Simulation summary

GGA-PBE predicts that Fe3TlTe3 (P6_3/m) (+0.8% strain applied along the [0001] axis) has an average volume per atom of 23.6 Å3/atom. As measured, unstrained Fe3TlTe3 (P63/m) has a volume of 22.84 Å³/atom (diffraction). GGA-PBEsol predicts that BIn3As4 (Amm2) has an average volume per atom of 24.2 Å3/atom. PBE+D3(BJ) gives MoReS3Se (P3m1) an average volume per atom of 17.5 Å3/atom. LDA gives Sn2Ge3Si3 (Pm) an average volume per atom of 24.1 Å3/atom. PBE+U predicts that rock salt zinc monoxide (Fm-3m) has an average volume per atom of 10.1 Å3/atom. In the lab, ZnO (P63mc) shows a volume of 11.90 Å³/atom (298 K, diffraction). GFN1-xTB (tight binding) predicts that Ge7Si (P3m1) has an average volume per atom of 24.0 Å3/atom. SevenNet-l3i5 (machine-learned potential) gives BaFe2ZrO6 (P4/mmm) an average volume per atom of 12.1 Å3/atom. GGA-PBEsol predicts that 2H-copper(I) aluminate has an average volume per atom of 9.9 Å3/atom. In the lab, it shows a volume of 9.99 Å³/atom (diffraction).